Simulation summary

Q: What does G0W0 from r²SCAN give for Nb₃KO₈ in Cmcm (on the r2SCAN structure)?
A: The computed band gap is 4.63 eV.
In experiments on it, the optical gap is 3.7 eV (at an unstated temperature, on a powder).

Task: estimate the r²SCANh result for chalcopyrite ZnSnAs2 in I-42d.
Answer: computed band gap 0.82 eV
In experiments on ZnSnAs2 (I-42d), the band gap is 0.73 eV (chalcopyrite, 300 K).

Q: What does CAM-B3LYP give for Pb₂NbO₈Se₂Cl in P2₁ (on the r2SCAN structure)?
A: The computed band gap is 6.57 eV.
As measured, Pb2NbO8Se2Cl (monoclinic) has a band gap of 3.67 eV.

Task: estimate the G0W0 from r²SCAN result for BaNaP₃O₉ in P2₁2₁2₁ (on the r2SCAN structure).
Answer: computed band gap 9.26 eV